Simulation summary

## CaCu5-type LaNi5 (P6/mmm), +1% biaxial strain in the (0001) plane
r2SCAN results
computed band-gap energy: 0.00 eV
observed: unstrained LaNi5 (P6/mmm): band gap = 0 eV (a metal, no gap)

## SrHfPt2 (Amm2)
LDA results
DOS near EF (about ±0.2 eV): 0.513 states/eV per atom
average Fermi velocity: 4.626 10⁵ m/s

## In2AlP2As (P3m1), biaxial ε∥ = -1.5%, (0001) plane
SevenNet-0 (machine-learned potential) results
ΔE vs. the undeformed cell: 4.140 meV per atom
average in-plane stress (tensile positive): -1.760 GPa

## rhombohedral molybdenum(IV) sulfide, biaxial ε∥ = +2.25%, (0001) plane
MACE-MPA-0+D3(BJ) (machine-learned potential) results
remark: without LO-TO splitting
ω_max(Γ): 465 cm^-1
observed: unstrained MoS2 (P63/mmc): highest zone-centre phonon = 470 cm⁻¹ (300 K, infrared reflectivity)